ZnCN2 (space group I-42d) | HSE06 | magnetic moment: 0.00 μB/atom
orthorhombic TiLa2O5 | r²SCAN | depth of the self-trapped hole's level: 2.22 eV | hole self-trapping energy: 0.90 eV | depth of the level of a hole self-trapped on O: 2.22 eV
Fe5Co (space group Cmmm) | r²SCAN | calculated band gap: 0.00 eV
Bi2(SeO3)2(SeO4) (space group C2/c), Po on Bi's site | the study of a defect in HSE06 (with r2SCAN's lattice and size correction) | defect's acceptor level by HSE06, above the valence-band top: 2.49 eV | defect's deepest level by HSE06, from the nearer band edge: 2.49 eV | dopant donor level below the conduction-band bottom, by HSE06: 2.63 eV
Bi4Te3S3 (space group R3m) | HSE06 with spin-orbit coupling | band gap with spin-orbit coupling in HSE06: 0.00 eV [experiment: Bi2Te1.5S1.5 (alloy, R-3m): band gap = 0.2 eV (ARPES at 10-80 K)]
La(HCO2)3 (space group R3m) | r²SCAN | electronic permittivity by r2SCAN: 2.93
Y3InC (space group Pm-3m) | r2SCAN+rVV10 | bulk modulus: 85 GPa
Zr6ZnN4 (space group Cmcm) | r2SCAN+rVV10 | density: 7.12 g/cm³ | energy above competing phases: 18 meV/atom | cohesive energy: 6.73 eV/atom | states at Fermi level: 0.34 per eV per atom
La3BiO6 (space group Ibca) | r²SCAN | magnetic moment: 0.00 μB/atom
TaCuRb2Se4 (space group Fddd) | HSE06 | calculated least direct gap: 3.07 eV | calculated band gap with spin-orbit coupling: 2.86 eV
PbMg8Zn3Te12 (space group P1) | r2SCAN+rVV10 | magnetic moment: 0.00 μB/atom
MoTa15Ag16O48 (space group P1) | r²SCAN | density: 9.10 g/cm³ | energy above competing phases: 21 meV/atom | cohesive energy: 6.02 eV/atom | states at Fermi level: 0.00 per eV per atom
rhombohedral Bi2Te3, scheme: MBD-FI, parts: layers | HSE06+MBD-FI (on r2SCAN+rVV10's structures) | exfoliation energy in HSE06+MBD-FI: 15.0 meV/Å²
Zr2HfN3 (space group Immm) | r²SCAN | shear modulus: 161 GPa | Young's modulus: 402 GPa
Ba2SiS4 (space group P21/m) | r²SCAN | density: 3.74 g/cm³ | energy above competing phases: -41 meV/atom | cohesive energy: 4.82 eV/atom [experiment: Ba2SiS4 (orthorhombic, Pnma): density = 3.936 g/cm³ (single crystal, X-ray density)]
Sr3B2S6 (space group C2/c) | r²SCAN | shear modulus: 22 GPa | Young's modulus: 56 GPa
Sn3In8TcMg4As16 (space group I-4m2) | r2SCAN+rVV10 | calculated band gap: 0.23 eV
β-Ca2SiO4 | r²SCAN | electronic permittivity by r2SCAN: 3.10
GaSb15Br48 (space group Cm), (111) facet | r2SCAN+rVV10 | surface energy: 0.16 J/m2
CrB-type VB, (131) facet | r2SCAN+rVV10 | surface energy: 4.25 J/m2
AuLa5Te4 (space group I4/mmm) | r2SCAN+rVV10 | magnetic moment: 0.00 μB/atom
Hg24Zn7NbSe32 (space group I-42m) | r2SCAN+rVV10 | density: 7.46 g/cm³ | energy above competing phases: 56 meV/atom | cohesive energy: 2.27 eV/atom | states at Fermi level: 0.05 per eV per atom
In3SiCN3 (space group Pm), (010) surface | r²SCAN (remark: may be polar) | surface energy: 1.62 J/m2
Ta4Sr3O12F2 (space group R-3m) | r²SCAN | bulk modulus: 145 GPa
GaInCu2Te4 (space group I-4) | derived from HSE06, and from the study of doping limits (r2SCAN+rVV10, against HSE06's band edges) | span between the two doping limits: 0.97 eV
K2GeOS2 (space group Cmc21) | r²SCAN | volume: 25.8 Å³/atom
HoTlSe2 (space group R-3m) | r2SCAN+rVV10 | density: 7.78 g/cm³ [experiment: HoTlSe2 (monoclinic): density = 7.4 g/cm³ (X-ray)]
Nb2Ti2C3 (space group R-3m), (0001) facet | the study of adsorption in HSE06+D4 (starting from r2SCAN's structures) | adsorption energy of H by HSE06+D4: -1.62 eV
UNiZn (space group P-62m), (11-21) surface | r²SCAN | adsorption energy of whole H2S in r2SCAN: -0.71 eV
Ta5Ge3 (space group I4/mcm) | RPBE | adsorption energy of O by RPBE: -2.223 eV
RuSi2 (space group Cmce) | a fit to the RPA's screening (on r2SCAN's bands) | inverse range of the screening: 1.44 Å⁻¹
GaFe6B2 (space group Immm), H at an interstitial site (H_{i}) | r²SCAN | binding energy of one added H atom: -0.10 eV | volume that one added H atom takes up: 1.5 Å³ | change of the cell's net moment with one H atom added: -0.35 μB | net moment lost on adding one H atom: 0.35 μB